Computed values

Crystal & Space group & Functional & Atomic volume [Å³ per atom] & observed \\
\hline
Zr₂ScTe₄ & C2/m, #12 & r2SCAN+rVV10 & 27.5 & - \\
europium oxysulfate & C2/c, #15 & DFT-r2SCAN & 12.4 & volume = 12.36 Å³/atom (diffraction) \\
Cs₄TeClF & P2₁/m, #11 & r2SCAN+rVV10 & 40.1 & - \\
AlCdNaF₆ & Pnma, #62 & DFT-r2SCAN & 12.5 & volume = 12.52 Å³/atom (diffraction) \\
Ruddlesden-Popper Cu₂K₃F₇ & - & r2SCAN+U & 14.4 & volume = 14.77 Å³/atom (diffraction) \\
Ga₂CuRh₃Mg₃ & P6̄2m, #189 & DFT-r2SCAN & 14.5 & - \\
ordered BaBr₁.₅Cl₀.₅ & P4̄m2, #115 & r2SCAN+rVV10 & 36.2 & - \\
Au₂MgCa₂ & C2/m, #12 & DFT-r2SCAN & 24.8 & - \\
UThNa₂Se₄ & P2/m, #10 & r2SCAN+rVV10 & 26.2 & - \\
PbRhIO6 & P312 & DFT-r2SCAN & 14.2 & - \\
Mo₄V₃Ta₂ & C2/m, #12 & DFT-r2SCAN & 15.3 & - \\
GaLa₃Si₂ & Pnma, #62 & DFT-r2SCAN & 26.9 & - \\
Ba2AgAu3Ge4 & P-4m2 & DFT-r2SCAN & 22.8 & - \\
Mn₃MgC & P4mm, #99 & DFT-r2SCAN & 13.4 & - \\
ZnRu₂Si & Cmcm, #63 & DFT-r2SCAN & 12.8 & - \\
InMg₂Ca₅ & Pbam, #55 & DFT-r2SCAN & 33.3 & - \\
Ti4C2P & Cmcm & DFT-r2SCAN & 12.4 & - \\
Ag₂CoLa₃ & Cmmm, #65 & DFT-r2SCAN & 26.6 & - \\
LiRbSb₂Se₄ & Cmcm, #63 & r2SCAN+rVV10 & 26.9 & - \\
Al₂Zn₂Cu₃ & R3̄m, #166 & DFT-r2SCAN & 13.8 & - \\
RuMnP & P2₁/c, #14 & DFT-r2SCAN & 12.6 & - \\
Pt₇Eu₃B₂ & R3̄m, #166 & DFT-r2SCAN & 17.0 & volume = 16.95 Å³/atom (293 K, diffraction) \\
RhNiCa₂Si₂ & P4̄m2, #115 & DFT-r2SCAN & 19.0 & - \\
SnBa₂O₂Se₂ & I4/mmm, #139 & DFT-r2SCAN & 22.6 & - \\